PET-MAD-S 1.6 (machine-learned potential) run on Ir2Co3Si5 [C2/m, No. 12], +1.6% uniaxial strain along [100] finished: volume per atom = 12.0 A^3/atom
PET-OMat-S (machine-learned potential) run on CuFeZr3 [Fmmm, No. 69] (remark: without LO-TO splitting) finished: highest-frequency Γ mode without LO–TO splitting = 260 cm-1
DFT-r2SCAN run on RbAuI4O12 [C2] finished: volume per atom = 16.5 A^3/atom; vs observed: volume = 16.34 Å³/atom (293 K, diffraction)
rVV10 run on C10H16O5 [P1, No. 1], at 2 GPa finished: calculated E_g^dir = 5.553 eV
r²SCAN-L run on Nb2MoO6 [P-31m], P-31m order with 33% unlike pairs (remark: doubtful: it includes the strain energy of another functional's geometry) finished: relative energy taking the P-31m atomic ordering with 67% unlike-species pairs as zero = -100.6 meV per atom
DFT-r2SCAN run on Zn2CdMgSe4 [I-42m, No. 121] finished: lowest Γ-point phonon frequency excluding acoustic modes (imaginary reported as negative) = 60.37 cm-1
rev-vdW-DF2 run on Ti3S4Te2 [P3m1, No. 156] finished: mean density of states in a window of roughly ±0.2 eV centred on E_F = 0.417 states/eV per atom
DFT-HSE06 run on Co2CrGaO6 [R3], +0.8% biaxial strain in the (0001) plane finished: magnetic moment = 0.30 μB/atom